DFT results

Formula & Space group & System & Functional & Volume [Å³/atom] & experiment \\
\hline
Ba$_3$Ti$_2$S$_6$ & I4/mmm & biaxial ε$_∥$ = -1%, (001) plane & DFT (PBEsol) & 24.2 & - \\
CuAgCd$_2$Ga$_2$Se$_6$ & P1 & - & hybrid DFT (HSE06) & 25.4 & - \\
LiNbO3-type ZnTiO$_3$ & - & biaxial ε$_∥$ = -3%, (0001) plane & rigid-ion Morse (force field) & 9.7 & - \\
NbAu & P4/mmm & - & DFT-LDA & 16.6 & - \\
SrAuO2 & C2/m & - & MACE-MPA-0+D3(BJ) (machine-learned potential) & 15.8 & - \\
Ag$_2$Cu$_2$BiSb & P$\bar{4}$m2 & - & hybrid DFT (HSE06) & 20.5 & - \\
CdIn$_2$SeTe$_3$ & P1 & - & MS0 & 34.7 & - \\
ordered Sn$_{0.25}$Si$_{0.75}$ & P$\bar{4}$m2 & 2 GPa & PET-MAD-S 1.6 (machine-learned potential) & 22.9 & - \\
NbNi$_2$ & Immm & biaxial ε$_∥$ = +3.6%, (001) plane & MS1 & 13.3 & - \\
zinc blende MgTe & - & biaxial ε$_∥$ = -2%, (111) plane & DFT-LDA & 32.3 & unstrained MgTe (P63mc): volume = 32.42 Å³/atom (diffraction) \\
MgCuInS3 & Cm & - & MACE-MPA-0 (machine-learned potential) & 22.4 & - \\
corundum-type In$_2$S$_3$ & - & - & vdW-DF & 24.5 & volume = 21.83 Å³/atom (diffraction) \\
HfTeS$_4$ & C2/m & - & r²SCAN+D3(BJ) & 23.6 & - \\
Sr$_2$NiSi$_3$ & Pmm2 & - & SevenNet-l3i5 (machine-learned potential) & 22.2 & - \\
Mg$_2$Cd$_4$S$_3$Se$_3$ & P3m1 & biaxial ε$_∥$ = -1%, (0001) plane & DFT (r2SCAN) & 25.9 & - \\
Nb$_3$Al$_3$Si$_2$C$_4$ & P$\bar{3}$m1 & - & AM05 & 12.3 & - \\